First-principles data

compound & symmetry & system & method & result & lab value \\
\hline
Bi6TeSe5 & P3m1 & +1% biaxial strain in the (0001) plane & PBE+D3(BJ) & unit cell dimension a 4.295 angstrom; unit-cell parameter c 22.60 angstrom; density 8.171 g/cm3; mean nearest-neighbour distance 2.975 angstrom; minimum first-shell distance around Te 3.060 angstrom; distance from tellurium to the furthest atom in its first coordination sphere 3.060 angstrom & - \\
SnZnO2 & P4mm & - & PBE+D3(BJ) & unit cell dimension a 3.888 angstrom; unit-cell parameter c 4.440 angstrom; density 5.346 g/cm3; mean nearest-neighbour distance 2.075 angstrom & - \\
Ge2ZrTiO8 & P2 & +0.75% biaxial strain in the (001) plane & DFT-r2SCAN & unit cell dimension a 5.409 angstrom; unit cell dimension b 5.428 angstrom; unit-cell parameter c 5.490 angstrom; density 4.876 g/cm3; mean nearest-neighbour distance 1.919 angstrom; minimum first-shell distance around Ge 1.878 angstrom & - \\
MoSTe & R3m & - & PBE+D3(BJ) & unit cell dimension a 3.264 angstrom; unit-cell parameter c 19.29 angstrom; density 7.154 g/cm3; mean nearest-neighbour distance 2.520 angstrom & - \\
Pb3SnI8 & P3m1 & - & rev-vdW-DF2 & unit cell dimension a 4.547 angstrom; unit-cell parameter c 28.13 angstrom; density 5.788 g/cm3; mean nearest-neighbour distance 3.238 angstrom & - \\
YAlN2 & P3m1 & -2.4% biaxial strain in the (0001) plane & DFT-PBEsol & unit cell dimension a 3.364 angstrom; unit-cell parameter c 11.16 angstrom; density 4.371 g/cm3; mean nearest-neighbour distance 1.995 angstrom; minimum first-shell distance around Al 1.873 angstrom; distance from aluminum to the furthest atom in its first coordination sphere 2.013 angstrom & - \\
ordered Hf0.5Ti0.5Si2 & Amm2 & - & DFT-PBE & unit cell dimension a 3.616 angstrom; unit cell dimension b 3.612 angstrom; unit-cell parameter c 14.13 angstrom; density 6.093 g/cm3; mean nearest-neighbour distance 2.537 angstrom; minimum first-shell distance around Hf 2.681 angstrom & - \\
ordered CdS0.8Se0.2 & Cm & +2% biaxial strain in the (010) plane & DFT-r2SCAN & unit cell dimension a 14.20 angstrom; unit cell dimension b 4.114 angstrom; unit-cell parameter c 10.48 angstrom; density 4.797 g/cm3; mean nearest-neighbour distance 2.575 angstrom; minimum first-shell distance around Se 2.653 angstrom & - \\
GdCu3P3 & P6_3/mmc & - & PBE+U & unit cell dimension a 3.957 angstrom; unit-cell parameter c 18.03 angstrom & - \\
CuAlO2 (copper aluminum oxide) & I-42d & +1.6% biaxial strain in the (001) plane & DFT-PBEsol & unit cell dimension a 4.586 angstrom; unit-cell parameter c 8.346 angstrom; density 4.637 g/cm3; mean nearest-neighbour distance 1.859 angstrom; minimum first-shell distance around O 1.777 angstrom; distance from oxygen to the furthest atom in its first coordination sphere 1.777 angstrom & unstrained CuAlO2 (rhombohedral, R-3m): density 5.104 g/cm³ (X-ray) \\
Ba2PrMn3O9 & P-3c1 & - & PBE+U & unit cell dimension a 5.615 angstrom; unit-cell parameter c 13.63 angstrom & - \\
Ta3W2Pt5 & P4/mmm & -2.25% biaxial strain in the (001) plane & DFT-PBEsol & unit cell dimension a 2.697 angstrom; unit-cell parameter c 20.83 angstrom; density 20.68 g/cm3; mean nearest-neighbour distance 2.697 angstrom; minimum first-shell distance around Pt 2.697 angstrom; distance from platinum to the furthest atom in its first coordination sphere 2.851 angstrom & - \\
YSc2AlN4 & P2/m & - & DFT-PBEsol & unit cell dimension a 5.505 angstrom; unit cell dimension b 3.180 angstrom; unit-cell parameter c 5.543 angstrom; density 4.765 g/cm3; mean nearest-neighbour distance 2.211 angstrom; β (conventional cell) 109.9 degrees & - \\
CoAl7 & P2/m & -1.5% biaxial strain in the (001) plane & DFT-PBEsol & unit cell dimension a 4.648 angstrom; unit cell dimension b 2.765 angstrom; unit-cell parameter c 9.097 angstrom; density 3.520 g/cm3; mean nearest-neighbour distance 2.630 angstrom; minimum first-shell distance around Al 2.557 angstrom & - \\
BeZn3Te4 & Cm & +1% uniaxial strain along [001] & DFT-PBE & unit cell dimension a 14.85 angstrom; unit cell dimension b 8.531 angstrom; unit-cell parameter c 7.481 angstrom; density 5.339 g/cm3; mean nearest-neighbour distance 2.562 angstrom; minimum first-shell distance around Zn 2.650 angstrom & - \\
CrB-type calcium monosilicide & - & at 6 GPa & DFT-PBEsol & unit cell dimension a 4.329 angstrom; unit cell dimension b 10.34 angstrom; unit-cell parameter c 3.774 angstrom; density 2.680 g/cm3; mean nearest-neighbour distance 2.672 angstrom; minimum first-shell distance around Si 2.382 angstrom & CaSi (Cmcm): a = 4.59, b = 10.795, c = 3.91 Å (diffraction, on the paper's own axes); CaSi (Cmcm) at ambient pressure: density 2.386 g/cm³ (X-ray) \\